Calculated properties

At the LDA level, calcite-type iron borate (FM state) (remark: doubtful: it includes the strain energy of another functional's geometry) shows a formation energy of -1.95 eV/atom. At the PBE level, CoFe<sub>2</sub>Rh [Cmmm] (remark: doubtful: it includes the strain energy of another functional's geometry) shows a formation energy of -0.06 eV/atom. At the vdW-DF level, HfSnSiGeO8 [Cm] (remark: doubtful: it includes the strain energy of another functional's geometry) shows a formation energy of -2.31 eV/atom. According to PBEsol, Al<sub>2</sub>Hf<sub>2</sub>O<sub>7</sub> [C2/m] has a formation energy of -3.17 eV/atom. At the PBE+D3(BJ) level, InSb3Se3Te3 [R3m] shows a formation energy of -0.22 eV/atom. At the PET-MAD-S 1.6 (machine-learned potential) level, AlNb<sub>3</sub> [Fm-3m] shows a formation energy of -0.14 eV/atom. Experiment gives AlNb3 (Pm-3n) a formation enthalpy of -77 kJ/mol (powder, 298 K, Knudsen effusion vapour pressure). According to PBE, Al<sub>12</sub>MoNbTi<sub>2</sub> [P4/mmm] (remark: doubtful: it includes the strain energy of another functional's geometry) has a formation energy of -0.38 eV/atom. According to PBEsol, CdCu<sub>4</sub>MnSe<sub>8</sub>Si<sub>2</sub> [Pm] has a formation energy of -0.33 eV/atom.